Calculated properties

BiHMgRa (P3m1) was studied in r2SCAN, where its volume per atom equals 28.5 Å^3/atom. Within PBEsol, MgZn7O8 (Cm) (+1.6% biaxial strain in the (100) plane) is found to have an electron effective mass of 0.17 mₑ. Within PBEsol, ordered PbMgSe0.5Te1.5 (P-4m2) is found to have an electron effective mass of 0.68 mₑ. Within LAK, hexagonal GeMn3 (P63/mmc) is found to have a magnetic moment of 2.68 μB per atom. As measured, GeMn3 (D0_22, I4/mmm) has a saturation moment per atom of 0.23 μB (298 K, composition Mn3.4Ge). Within r2SCAN, tungsten carbide (WC) (P213) is found to have a theoretical energy band gap of 0.00 eV. In experiments on WC (P-6m2), the band gap is 0 eV (a metal, no gap). Within PBEsol, PdPt2RhSc4 (R-3m) is found to have an electronic density of states near the Fermi level (within about 0.2 eV) of 0.607 states/eV per atom. Within PET-OMat-S (machine-learned potential), SnTe (I41md) is found to have a volume per atom of 33.3 Å^3/atom. In experiments on SnTe (Fm-3m), the volume is 31.55 Å³/atom (diffraction). AlAuGeSe4 (I-4) was studied in MS2, where its enthalpy of formation equals -0.41 eV per atom. CdF6Ni (R-3) (+1% uniaxial strain along [0001]) was studied in HSE06, where its unit-cell edge length a equals 5.082 Å, its unit-cell edge length c equals 13.96 Å, its mass density equals 4.548 g/cm3, its average distance from each atom to its closest neighbor equals 1.832 Å, its d_min(F–first shell) equals 1.772 Å and its largest F–ligand distance in the first coordination shell equals 1.772 Å. AsCrZr (Pnma) was studied in HSE06, where its enthalpy of formation equals -0.85 eV per atom. Within TPSS, NiAs-type magnesium telluride is found to have a hole conductivity effective mass (directional harmonic mean) of 0.330 mₑ. CaGePdSi2 (I4mm) was studied in SevenNet-0 (machine-learned potential), where its stiffness matrix element C44 equals 5.01 GPa, its Poisson's ratio (Voigt–Reuss–Hill average) equals 0.449, its longitudinal sound velocity vl (polycrystalline) equals 4.197 km s⁻¹, its transverse elastic wave velocity in the polycrystal equals 1.281 km s⁻¹ and its ΘD (elastic) equals 162.9 K. AlCuNi (P3m1) was studied in PBEsol, where its volume per atom equals 12.3 Å^3/atom. Within SevenNet-l3i5 (machine-learned potential), BCdH5 (C2/c) is found to have a volume per atom of 10.8 Å^3/atom. CuGeHf (P63/mmc) was studied in PBEsol, where its electronic density of states near the Fermi level (within about 0.2 eV) equals 0.330 states/eV per atom. PdScSn (P-62m) (+1% uniaxial strain along [0001]) was studied in r2SCAN, where its electronic density of states near the Fermi level (within about 0.2 eV) equals 0.314 states/eV per atom, its strain energy equals 0.403 meV atom⁻¹ and its axial stress under uniaxial loading (tensile positive) equals 0.639 GPa.